{"formula": "CaIrSn2", "sg": "No. 63", "xc": "DFT-PBEsol", "cell volume per atom [Å³ per atom]": 22}
{"formula": "NaLiZnS2", "sg": "No. 156", "case": "-0.75% (0001) biaxial strain", "xc": "DFT-PBEsol", "cell volume per atom [Å³ per atom]": 18}
{"formula": "L12 Sc3In", "xc": "DFT-r2SCAN", "cell volume per atom [Å³ per atom]": 23, "measured": "Sc3In (P63/mmc): volume 23.13 Å³/atom (diffraction)"}
{"formula": "Mg2InBi5", "sg": "No. 139", "xc": "DFT-PBEsol", "cell volume per atom [Å³ per atom]": 28}
{"formula": "NiPtCuAl3", "sg": "No. 25", "xc": "DFT-PBEsol", "cell volume per atom [Å³ per atom]": 16}
{"formula": "Mg2Cd2Se3Te", "sg": "C2", "xc": "WC", "cell volume per atom [Å³ per atom]": 29}
{"formula": "CoCu6Al", "sg": "P4/mmm", "xc": "EAM (force field)", "cell volume per atom [Å³ per atom]": 12}
{"formula": "Zn2HfSiO6", "sg": "No. 146", "xc": "DFT-PBEsol", "cell volume per atom [Å³ per atom]": 10}
{"formula": "CaLa5S8", "sg": "No. 82", "xc": "DFT-HSE06", "cell volume per atom [Å³ per atom]": 23}
{"formula": "FeSi", "sg": "No. 191", "xc": "DFT-PBEsol", "cell volume per atom [Å³ per atom]": 13}
{"formula": "CdTe", "sg": "No. 139", "xc": "SCAN+rVV10", "cell volume per atom [Å³ per atom]": 32, "measured": "CdTe (F-43m): volume 34.01 Å³/atom (diffraction)"}
{"formula": "Cu5Hg2Al", "sg": "I4/mmm", "xc": "DFT-PBEsol", "cell volume per atom [Å³ per atom]": 14}
{"formula": "CBrN", "sg": "No. 107", "case": "external pressure of 4 GPa", "xc": "optB86b-vdW", "cell volume per atom [Å³ per atom]": 20}
{"formula": "CaTlO6I", "sg": "No. 149", "xc": "DFT-HSE06", "cell volume per atom [Å³ per atom]": 14}
{"formula": "Rh8Cu", "sg": "I4/mmm", "xc": "GFN1-xTB (tight binding)", "cell volume per atom [Å³ per atom]": 14}
{"formula": "C3Cl3N3", "sg": "No. 15", "case": "external pressure of 2 GPa", "xc": "r2SCAN+D4", "cell volume per atom [Å³ per atom]": 15, "measured": "C3Cl3N3 (Pmmn) at ambient pressure: volume 21.63 Å³/atom (diffraction)"}
{"formula": "YScO4", "sg": "No. 8", "case": "-0.5% (001) biaxial strain", "xc": "DFT-HSE06", "cell volume per atom [Å³ per atom]": 12}
{"formula": "Sc2AsSb", "sg": "No. 194", "xc": "MACE-MPA-0 (machine-learned potential)", "cell volume per atom [Å³ per atom]": 23}
{"formula": "PbCdTe2", "sg": "No. 160", "xc": "DFT (LDA)", "cell volume per atom [Å³ per atom]": 38}
{"formula": "C2N4O4S3", "sg": "No. 15", "case": "external pressure of 4.5 GPa", "xc": "rVV10", "cell volume per atom [Å³ per atom]": 13, "measured": "C2N4O4S3 (C2/c) at ambient pressure: volume 15.61 Å³/atom (293 K, diffraction)"}
{"formula": "AlB2", "sg": "No. 191", "xc": "DFT-PBEsol", "cell volume per atom [Å³ per atom]": 8}
{"formula": "CoZr4N5", "sg": "No. 87", "case": "in the ferromagnetic phase", "xc": "DFT-PBEsol", "cell volume per atom [Å³ per atom]": 11}
{"formula": "LaAuO2", "sg": "No. 58", "case": "+1% (010) biaxial strain", "xc": "DFT-HSE06", "cell volume per atom [Å³ per atom]": 17}
{"formula": "Fe3PtPdNi7", "sg": "No. 69", "xc": "DFT-PBEsol", "cell volume per atom [Å³ per atom]": 11}